Calculated properties

| Compound | Space group | System | Theory | WF [eV] | observed |
|---|---|---|---|---|---|
| (001)-oriented Ba2Pt2H surface | No. 59 | - | r2SCAN | 1.97 | - |
| (150)-oriented AcNiGe2 surface | No. 63 | spin-paired calculation | r2SCAN | 3.50 | - |
| BaRu2B2 | Fddd | (101) surface | r2SCAN | 2.88 | - |
| V2AlB5 | R-3m | (0001) surface | r2SCAN | 4.45 | - |
| (011)-oriented KHg2-type SrAl2 surface | - | - | PBE | 2.75 | - |
| (310)-oriented body-centered cubic niobium metal surface | - | - | PBE | 3.70 | work function = 4.18 eV ((310) face) |
| Ca3Cu2Si2 | R-3m | (0001) surface | r2SCAN | 2.99 | - |
| CaThSi3 | Cmcm | (010) surface | r2SCAN+rVV10 | 2.26 | - |